Ba2HfZrO6 (Fm-3m, no. 225), biaxial ε_∥ = +1%, (001) plane / AM05 / theoretical direct gap E_g,dir: 3.256 eV
TiVGeSi3 (C2, no. 5), +1.6% uniaxial deformation along [001], cell otherwise fixed / PET-MAD-S 1.6 (machine-learned potential) / E(ε) − E(0): 3.803 meV/atom / uniaxial normal stress (compression negative): 5.457 GPa
MnPtPdNi (Pmmm, no. 47), +5.4% [001]/[100] shear strain / SevenNet-0 (machine-learned potential) / E(ε) − E(0): 8.899 meV/atom / shearing stress (τ): 3.852 GPa
W2Co2CS (Pmn21), +3% uniaxial strain along [010] / PW91 / electronic DOS in a window of about ±0.4 eV centered on the Fermi energy: 0.580 states/eV per atom
RuCu (R-3m, no. 166) / DFT-PBE / electronic DOS in a window of about ±0.2 eV centered on the Fermi energy: 1.122 states/eV per atom / average v_F: 4.001 10⁵ m/s
fluorite-type NiSi2 / DFT-PBEsol / volume: 13.1 Å3/atom; vs lab value: volume = 13.17 Å³/atom (diffraction)
CdZnSeTe (R3m, no. 160) / PET-OMat-S (machine-learned potential) / formation energy: -0.56 eV per atom
GeSi2O6 (C2, no. 5), under biaxial strain of +1.5% in the (100) plane, other dimensions fixed / DFT-PBE (remark: doubtful) / maximum distance from O to its first-shell neighbors: 1.770 Å
ordered Sn2.5Ge0.5C2 (R3m, no. 160) / DFT-PBEsol / ρ: 6.547 g/cm3 / mean nearest-neighbour (NN) spacing: 2.233 Å / mean first-shell distance at the Sn site: 2.174 Å
Mg5ZnO6 (P2/m, no. 10), -1.2% strain applied along the [001] axis / DFT-PBE / unit-cell edge length a: 5.230 Å / unit-cell edge length b: 3.022 Å / lattice parameter c: 7.292 Å / ρ: 4.075 g/cm3 / mean nearest-neighbour (NN) spacing: 2.115 Å / shortest Mg–neighbor distance in the first coordination shell: 2.106 Å
KNb4O5F (P4/mmm, no. 123), +5.4% [100]/[001] shear strain / DFT (LDA) / electronic DOS in a window of about ±0.4 eV centered on the Fermi energy: 0.246 states/eV per atom
zinc blende ZnO, +5.4% [001]/[110] shear strain / DFT-PBEsol / electron effective mass: 0.11 mₑ; vs lab value: unstrained ZnO (P63mc): electron mass = 0.28 m_e (density-of-states)